Task: estimate the r2SCAN+rVV10 result for Rb8I4Br3 in C2/m.
Answer: theoretical smallest direct gap 0.75 eV and theoretical electronic band gap Eg with SOC included 0.55 eV

Q: What does DFT-HSE06 give for TcBr3 (technetium tribromide) in P63/mcm?
A: The theoretical smallest direct gap is 1.55 eV.

Q: What does GW (G0W0@r2SCAN) give for CuAlP2Se6 in R3?
A: The theoretical smallest direct gap is 2.49 eV, the quasiparticle renormalization factor Z at the VBM is 0.74, the Z_CBM is 0.78, the theoretical electronic band gap Eg with SOC included is 2.42 eV and the theoretical lowest direct bandgap including spin-orbit interaction is 2.45 eV.

Q: What does GW (G0W0@r2SCAN) give for delafossite LaCuO2 in R-3m?
A: The theoretical smallest direct gap is 4.24 eV, the theoretical electronic band gap Eg with SOC included is 4.14 eV and the theoretical lowest direct bandgap including spin-orbit interaction is 4.21 eV.

Task: estimate the G0W0@PBE result for half-Heusler DyNiSb (on the r2SCAN structure) (remark: 4f levels left out).
Answer: theoretical smallest direct gap 1.34 eV

Task: estimate the GW (G0W0@r2SCAN) result for LaHBr2 in P63/mmc.
Answer: theoretical smallest direct gap 5.74 eV, theoretical electronic band gap Eg with SOC included 5.72 eV and theoretical lowest direct bandgap including spin-orbit interaction 5.72 eV

Task: estimate the DFT-HSE06 result for Fe(O2)F2 in P-1.
Answer: theoretical smallest direct gap 2.94 eV

Task: estimate the DFT-HSE06 result for Na3CrPu2Te6 in C2/m.
Answer: theoretical smallest direct gap 1.14 eV

Task: estimate the GW (G0W0@r2SCAN) result for CuZnGaSe3 in Cm.
Answer: theoretical smallest direct gap 1.27 eV, theoretical electronic band gap Eg with SOC included 1.26 eV and theoretical lowest direct bandgap including spin-orbit interaction 1.26 eV

Q: What does DFT-HSE06 give for Ba2Ce2O5 in C2/m?
A: The theoretical smallest direct gap is 2.18 eV.

Q: What does GW (G0W0@r2SCAN) give for MgCrF6 in R-3?
A: The theoretical smallest direct gap is 3.22 eV and the theoretical electronic band gap Eg with SOC included is 3.10 eV.

Task: estimate the r2SCAN+rVV10 result for Rb3Y3USe8 in R-3m.
Answer: theoretical smallest direct gap 0.92 eV

Task: estimate the G0W0@r2SCAN, plus r2SCAN's shift by spin-orbit coupling result for Bi6Cu3S10I in Pnma (on the r2SCAN structure).
Answer: theoretical smallest direct gap 1.02 eV

In the lab, La2Ti2O7 (P21) shows an optical gap of 4.05 eV (from a Tauc plot, at an unstated temperature, by diffuse reflectance, on a powder).
Task: estimate the G0W0@r2SCAN result for layered perovskite lanthanum dititanate in P21 (on the r2SCAN structure).
Answer: theoretical smallest direct gap 4.63 eV

Task: estimate the GW (G0W0@r2SCAN) result for stannite silver zinc tin sulfide.
Answer: theoretical smallest direct gap 1.55 eV, theoretical electronic band gap Eg with SOC included 1.53 eV and theoretical lowest direct bandgap including spin-orbit interaction 1.53 eV

Task: estimate the DFT-HSE06 result for Rb2NaNiF6 in I4/mmm.
Answer: theoretical smallest direct gap 3.10 eV